| compound | symmetry | functional | result | measured |
|---|---|---|---|---|
| monoclinic AgAl(NH3)F4 | P21 | r²SCAN+rVV10 | density 3.95 g/cm³; energy above competing phases 103 meV/atom; cohesive energy 4.22 eV/atom | - |
| orthorhombic barium zirconium oxide (BaZrO3) | Imma | DD-RSH-CAM with spin-orbit coupling | calculated band gap 5.8 eV | BaZrO3 (Pm-3m): band gap 5.02 eV (powder, diffuse reflectance) |
| monoclinic Rb3PbLa4Ta5O21 | P21/m | r2SCAN meta-GGA | volume 17 Å³/atom | - |
| cubic sodium strontium phosphide (NaSrP) | F-43m | r2SCAN meta-GGA | volume 29 Å³/atom | - |